Computed values

Compound	Space group	Case	Theory	Result	experiment
hexagonal PdCeMg	P-62m	-	GGA-PBEsol	lattice constant a 7.483 Å; c-axis lattice parameter 4.040 Å	a = 7.651, c = 4.103 Å
trigonal In6As5Sb	P3m1	sulfur-for-arsenic substitution (site 1 of 5), 1 out of 15	r²SCAN	lattice constant a 4.390 Å; c-axis lattice parameter 21.36 Å; average bond length at the dopant site (4 nearest neighbors) 2.695 Å; change in average atomic volume 0.301 %	-
β-SnTe	-	-	GGA-PBEsol	lattice constant a 6.289 Å	a = 6.298 Å (cubic)
tetragonal ordered Nb0.5Ta0.5C	P4/mmm	-	GGA-PBEsol	lattice constant a 3.146 Å; c-axis lattice parameter 4.431 Å; ρ_calc 11.28 g cm⁻³; nearest-neighbor distance averaged over all atoms 2.216 Å; shortest nearest-neighbor distance 2.216 Å	-
trigonal Zn3Cd3S5Te	P3m1	-	GGA-PBE	lattice constant a 4.109 Å; c-axis lattice parameter 20.19 Å	-
orthorhombic MoW5	Cmmm	-	GGA-PBE	lattice constant a 3.176 Å; length of lattice vector b 4.498 Å; c-axis lattice parameter 13.49 Å; ρ_calc 17.49 g cm⁻³; nearest-neighbor distance averaged over all atoms 2.749 Å; shortest nearest-neighbor distance 2.745 Å	-
CuHgSBr	Pmma	Se substituting for Br (site 1 of 2), 25% Se	GGA-PBE	lattice constant a 9.894 Å; length of lattice vector b 4.032 Å; c-axis lattice parameter 10.03 Å; average bond length at the dopant site (2 nearest neighbors) 2.467 Å; change in average atomic volume -0.478 %	-
orthorhombic ordered Hf0.25Zr0.75O2	Amm2	-	GGA-PBEsol	lattice constant a 3.579 Å; length of lattice vector b 7.155 Å; c-axis lattice parameter 10.33 Å; ρ_calc 7.285 g cm⁻³; nearest-neighbor distance averaged over all atoms 2.071 Å; average distance between Zr and its 4 nearest neighbours 2.076 Å	-
orthorhombic CuKS2	Cmcm	-	GGA-PBEsol	lattice constant a 5.397 Å; length of lattice vector b 12.85 Å; c-axis lattice parameter 6.603 Å; ρ_calc 2.419 g cm⁻³; nearest-neighbor distance averaged over all atoms 2.441 Å; shortest nearest-neighbor distance 2.184 Å	-
trigonal SnHfS3Se	P3m1	bromine-for-sulfur substitution (site 2 of 3), 1 out of 12	r²SCAN+D3(BJ)	lattice constant a 3.671 Å; c-axis lattice parameter 12.03 Å; average bond length at the dopant site (3 nearest neighbors) 2.775 Å; change in average atomic volume 0.614 %	-
La2O2Se	P-3m1	-	GGA-PBEsol	lattice constant a 4.046 Å; c-axis lattice parameter 7.093 Å	a = 4.07, c = 7.124 Å (diffraction)
tetragonal AlCo2Ti	P4/mmm	-	GGA-PBE	lattice constant a 4.112 Å; c-axis lattice parameter 2.930 Å	-
rhombohedral Sn2CdMgO6	R3	aluminum-for-tin substitution (site 1 of 2), Al doping level: 12.5%	GGA-PBEsol	lattice constant a 5.352 Å; c-axis lattice parameter 14.37 Å; average bond length at the dopant site (6 nearest neighbors) 1.956 Å; change in average atomic volume -2.088 %	-
orthorhombic TiZrPb2O6	Pmm2	hafnium-for-zirconium substitution, 1 out of 4	GGA-PBE	lattice constant a 4.030 Å; length of lattice vector b 7.975 Å; c-axis lattice parameter 4.456 Å; average bond length at the dopant site (5 nearest neighbors) 2.058 Å; change in average atomic volume -0.682 %	-
monoclinic NiRuSi2	P21	iron-for-ruthenium substitution, Fe doping level: 25%	GGA-PBEsol	lattice constant a 4.528 Å; length of lattice vector b 4.561 Å; c-axis lattice parameter 4.526 Å; average bond length at the dopant site (13 nearest neighbors) 2.576 Å; change in average atomic volume -2.331 %	-
KO3Cl phase II	R3m	-	r²SCAN	lattice constant a 5.742 Å; c-axis lattice parameter 8.505 Å; ρ_calc 2.514 g cm⁻³; nearest-neighbor distance averaged over all atoms 1.769 Å; average distance between Cl and its 3 nearest neighbours 1.496 Å	KO3Cl (monoclinic, P21/m): density = 2.32 g/cm³ (specific gravity)
monoclinic ordered Hf0.75Zr0.25S2	C2/m	-	PBE+D3(BJ)	lattice constant a 23.81 Å; length of lattice vector b 3.611 Å; c-axis lattice parameter 6.245 Å	-
triclinic Mo2WNbS8	P1	-	r²SCAN+D3(BJ)	lattice constant a 3.222 Å; length of lattice vector b 7.090 Å; c-axis lattice parameter 9.580 Å	-
trigonal InAgI4	P-3m1	-	PBE+D3(BJ)	lattice constant a 4.231 Å; c-axis lattice parameter 25.81 Å	-
rocksalt PbTe	Fm-3m	bromine-for-tellurium substitution, 1 out of 16	r²SCAN	lattice constant a 6.539 Å; average bond length at the dopant site (6 nearest neighbors) 3.341 Å; change in average atomic volume 0.181 %	-
tetragonal SnMg2SiN4	I-4	copper-for-magnesium substitution (site 1 of 2), 1 out of 8	GGA-PBEsol	lattice constant a 4.690 Å; c-axis lattice parameter 8.812 Å; average bond length at the dopant site (4 nearest neighbors) 2.041 Å; change in average atomic volume -0.708 %	-
monoclinic Pt3IrSi4	Pm	gallium-for-platinum substitution (site 2 of 3), Ga doping level: 8.33%	r²SCAN	lattice constant a 5.516 Å; length of lattice vector b 3.614 Å; c-axis lattice parameter 5.982 Å; average bond length at the dopant site (10 nearest neighbors) 2.705 Å; change in average atomic volume 0.706 %	-
Mo	Im-3m	W substituting for Mo, 3.12% W	r²SCAN	lattice constant a 3.151 Å; average bond length at the dopant site (8 nearest neighbors) 2.731 Å; change in average atomic volume 0.007 %	-
orthorhombic HfGeO4	Cmmm	-	GGA-PBE	lattice constant a 6.580 Å; length of lattice vector b 6.716 Å; c-axis lattice parameter 3.077 Å; ρ_calc 7.696 g cm⁻³; nearest-neighbor distance averaged over all atoms 1.960 Å; average distance between Hf and its 6 nearest neighbours 2.082 Å	-